First-principles data

| Compound | Space group | Theory | Result | experiment |
|---|---|---|---|---|
| ZnLa2BaO5 | I4/mcm, tetragonal | GGA-PBEsol | calculated band gap 3.05 eV | optical gap = 4.7 eV (roughly, from a Tauc plot for an indirect gap, at an unstated temperature, by diffuse reflectance, on a powder) |
| AlGa3O4 | C2 | r2SCAN+D3(BJ)-ATM | mean electronic relative permittivity 4.255; long-wavelength refractive index (mean over directions) 2.063 | - |